Within B1WC, Hf2ZrNi2Pd2As4 [Fmm2] is found to have a calculated energy band gap of 0.83 eV. Within DFT-HSE06, the (10-10) surface of V2ZnN [P63/mmc] (7.4 Å film) is found to have a calculated energy band gap of 0.00 eV. triclinic Zr2Ti2Nb2Ni9 [P1] was studied in DFT-HSE06, where its calculated energy band gap equals 0.00 eV. Within HSE12s, cubic Cs2TlMnCl6(110) surface [Fm-3m] (t_film = 11.2 Å) is found to have a calculated energy band gap of 0.00 eV. cubic NaBa4Ta3O12 [Im-3m] was studied in B3PW91, where its calculated energy band gap equals 4.94 eV. A slab cut parallel to the (100) plane of GdVO4 (about 7 Å thick, with sulfur in place of the outermost oxygen) was studied in DFT-r2SCAN, where its calculated energy band gap equals 1.73 eV. Pd3In2As [Cmc21] was studied in optPBE-vdW, where its calculated energy band gap equals 0.00 eV. Within DFT-HSE06, triclinic Cs2CdGeSO3 [P1] is found to have a calculated energy band gap of 3.56 eV. orthorhombic RuSb(010) surface [Pnma] (t_film = 9.5 Å) was studied in DFT-HSE06, where its calculated energy band gap equals 0.00 eV. In experiments on bulk RuSb (Pnma), the band gap is 0 eV (a metal, no gap). Within DFT-HSE06, rhombohedral TlTaF6(11-20) surface [R-3m] (t_film = 3.9 Å) is found to have a calculated energy band gap of 6.55 eV. Within HISS, triclinic Mo2Se3Te [P-1] is found to have a calculated energy band gap of 0.00 eV. In experiments on Mo2Se3Te (alloy, P63/mmc), the optical gap is 1.42 eV (1 layer, photoluminescence peak). monoclinic Sn2Si7C3 [Cm] was studied in DFT-PBEsol, where its calculated energy band gap equals 0.00 eV. Within HISS, tetragonal SrMoNiP2(100) surface [I-4m2] (t_film = 5.8 Å) is found to have a calculated energy band gap of 0.00 eV. Within WC, the (110) surface of Ba4Bi2S [C2/m] (8.9 Å film) is found to have a calculated energy band gap of 0.72 eV. rhombohedral MgZn3In4As4Se4 [R3m] was studied in DFT (LDA), where its calculated energy band gap equals 0.20 eV. Within SCAN, monoclinic K2C4N4IBr [C2/m] is found to have a calculated energy band gap of 4.97 eV. The (100) surface of BaIn3Bi [I4mm] (7.3 Å film) was studied in HISS, where its calculated energy band gap equals 0.00 eV. rhombohedral CdHg3S2Te2(11-20) surface [R3m] (t_film = 10.9 Å) was studied in DFT-r2SCAN, where its calculated energy band gap equals 0.82 eV. Within DFT-HSE06, L12-ordered CrPt3(311) surface (t_film = 7.0 Å) is found to have a calculated energy band gap of 0.00 eV. cubic Cr4AgZnTe8 [F-43m] was studied in HISS, where its calculated energy band gap equals 0.00 eV. Within DFT-HSE06, orthorhombic ZrPdGe [Cmc2_1] is found to have a calculated energy band gap of 0.00 eV. Within DFT-HSE06, orthorhombic Ag2CuAl4 [Imm2] is found to have a calculated energy band gap of 0.00 eV. A slab cut parallel to the (010) plane of InSn5 (~14 Å thick ({110} of the parent tetragonal lattice), outermost Sn replaced by Ge) was studied in DFT-PBEsol, where its calculated energy band gap equals 0.00 eV. An isolated sheet of monoclinic NiC4N2H8O4 [C2/m] (2-layer) was studied in HSEsol, where its calculated energy band gap equals 3.76 eV.